First-principles data

TaNi2B4 (tantalum nickel boride) (Immm), under 3 GPa; HSE06; volume: 8.4 Å^3/atom
thiospinel CuCr2S4, starting from the I41/amd structure; PET-OMat-S (machine-learned potential); volume: 17.0 Å^3/atom [observed: volume = 16.86 Å³/atom (diffraction)]
Mg2SiGeO6 (P1), uniaxially strained by -1.5% along [001]; r2SCAN; volume: 10.7 Å^3/atom
Ti5Al2C3 MAX phase; HSE06; volume: 13.0 Å^3/atom
Ti8C2N3 (C2/m), under 12 GPa; CHGNet 0.3.0 (machine-learned potential); volume: 11.2 Å^3/atom
Mn2O3 (R-3), -1% biaxial strain in the (0001) plane; SevenNet-l3i5 (machine-learned potential) (remark: doubtful); volume: 10.4 Å^3/atom [observed: unstrained Mn2O3 (R-3): volume = 9.87 Å³/atom (diffraction)]
AuNCO (Cmcm), under 8 GPa; HSE06+D3; volume: 12.9 Å^3/atom
MgScAl6 (P4/mmm), -1% biaxial strain in the (001) plane; r2SCAN; volume: 16.9 Å^3/atom
Ac2OH4 (R-3m); TM; volume: 13.7 Å^3/atom
Sc2Al3BN6 (R3), +3% biaxial strain in the (0001) plane; PBEsol; volume: 10.8 Å^3/atom
ZrNiGe (zirconium nickel germanide) (P4/nmm), under 5 GPa; r2SCAN; volume: 15.3 Å^3/atom
P (Cmme); LDA (remark: doubtful: it relaxed to a cell whose proportions differ from the given one's by over 8%); volume: 16.2 Å^3/atom [observed: P (Cmce): volume = 19.03 Å³/atom (293 K, diffraction)]
PbSnZnSe3 (lead tin zinc selenide) (I4mm); PET-MAD-S 1.6 (machine-learned potential); volume: 26.2 Å^3/atom
fcc Cu; PBEsol; volume: 11.3 Å^3/atom [observed: volume = 11.49 Å³/atom (180 K, diffraction)]
Mo-Ir-Co compound Mo2IrCo5 (Amm2); PET-OMat-S (machine-learned potential); volume: 12.1 Å^3/atom
MgZrF6 (magnesium zirconium fluoride) (P4/mmm), ordering with P4/mmm symmetry, 33% of pairs unlike; MACE-MPA-0 (machine-learned potential); volume: 17.5 Å^3/atom
HfS3 (hafnium sulfide) (Cmcm), +2% isotropic strain within the (010) plane; HSE06+D3; volume: 21.6 Å^3/atom
Rb2Na2AuBr2Cl (P2/m); r2SCAN; volume: 34.0 Å^3/atom
AgBi2F8 (silver bismuth fluoride) (C2/m); PET-MAD-S 1.6 (machine-learned potential); volume: 13.5 Å^3/atom
Zr3Bi2Sb (zirconium bismuth antimonide) (Cmcm); MACE-MPA-0 (machine-learned potential); volume: 24.8 Å^3/atom
Cs4Au2PBi (Amm2); HSE06; volume: 40.7 Å^3/atom
B19 MoRh (Pmma), +1% isotropic strain within the (100) plane; PBEsol; volume: 14.5 Å^3/atom
InRuO3 (Pnma); SevenNet-0 (machine-learned potential); volume: 11.6 Å^3/atom
Pb6SSeTe4 (Cm); GFN1-xTB (tight binding); volume: 28.4 Å^3/atom
Rb2SeCl4Br2 (I4/mmm); PBEsol; volume: 29.1 Å^3/atom
In2Ga2STe5 (Cm), +3% isotropic strain within the (100) plane; PET-OMAD-S (machine-learned potential); volume: 32.6 Å^3/atom
Ag2Cu3CoSn2 (Pm); PET-OMat-S (machine-learned potential); volume: 15.8 Å^3/atom
GaAsO3 (R3m); PBEsol0+SOC; volume: 12.1 Å^3/atom
CoPdAs (cobalt palladium arsenide) (P4/nmm); r2SCAN; volume: 13.7 Å^3/atom
Mg2CdZnS4 (magnesium cadmium zinc sulfide) (P3m1); PBEsol; volume: 22.2 Å^3/atom
Hf2Zr2C2SeS (P3m1), ordering with P3m1 symmetry, 37% of pairs unlike; r2SCAN; volume: 15.7 Å^3/atom
YInPb2O7 (yttrium indium lead oxide) (Imma); PBEsol; volume: 13.5 Å^3/atom